Q: What does r2SCAN give for Ag3In(IO3)6 in P-1?
A: The theoretical band-gap energy is 2.58 eV.

Task: estimate the HSE06 result for C9H13NO6 in P21.
Answer: theoretical band-gap energy 7.04 eV

Task: estimate the HSE06 result for Sm3CuSiS7 in P63 (remark: 4f levels left out).
Answer: theoretical band-gap energy 2.58 eV

Q: What does r²SCAN+rVV10 give for CoC34O4 in R-3m?
A: The theoretical band-gap energy is 1.27 eV.

In experiments on IrS2 (Pnma), the band gap is 0.9 eV (powder, 300 K, optical absorption).
Task: estimate the HSE06 result for IrS2 in P-1.
Answer: theoretical band-gap energy 0.60 eV

Task: estimate the HSE06 result for RbTl2VBr8 in P2/m.
Answer: theoretical band-gap energy 0.25 eV

Q: What does r²SCAN+rVV10 give for TlLaMgBr6 in P-31c?
A: The theoretical band-gap energy is 3.66 eV.

Q: What does r2SCAN give for Ti6Ge2Si in P-62m?
A: The theoretical band-gap energy is 0.00 eV.

Task: estimate the HSE06 result for Mg3SnBr8 in R-3m.
Answer: theoretical band-gap energy 3.51 eV

Q: What does HSE06 give for K2Zr6O13 in C2/m?
A: The theoretical band-gap energy is 6.10 eV.

Q: What does HSE06 give for RbVP2S7 in C2?
A: The theoretical band-gap energy is 2.43 eV.

Q: What does HSE06 give for C6H12O4S in P21?
A: The theoretical band-gap energy is 5.31 eV.

Q: What does HSE06 give for PdTeO4 in P21/c?
A: The theoretical band-gap energy is 1.21 eV.

Q: What does HSE06 give for GeHF5 in Cc?
A: The theoretical band-gap energy is 7.94 eV.

Q: What does r²SCAN+rVV10 give for KCaIBr2 in Cmcm?
A: The theoretical band-gap energy is 4.22 eV.

Q: What does HSE06 give for Cs2S2O3·H2O in C2/m?
A: The theoretical band-gap energy is 5.52 eV.

Q: What does HSE06 give for Sb10Se3 in R-3m?
A: The theoretical band-gap energy is 0.00 eV.

Task: estimate the HSE06 result for Li4SmTm3Te8 in R-3m (remark: 4f levels left out).
Answer: theoretical band-gap energy 1.57 eV

Task: estimate the HSE06 result for KCuF5 in Imma.
Answer: theoretical band-gap energy 2.37 eV

Q: What does r2SCAN give for YMn4Si2 in P42/mnm?
A: The theoretical band-gap energy is 0.00 eV.

Q: What does HSE06 give for monoclinic BaCO3 in P21/m?
A: The theoretical band-gap energy is 6.27 eV.

Task: estimate the HSE06 result for KFeIrP2 in I-4m2.
Answer: theoretical band-gap energy 0.00 eV

Task: estimate the r2SCAN result for SrMgAu2Sn in I-4m2.
Answer: theoretical band-gap energy 0.00 eV

Task: estimate the HSE06 result for Sc2TaNbC4 in P2/m.
Answer: theoretical band-gap energy 0.00 eV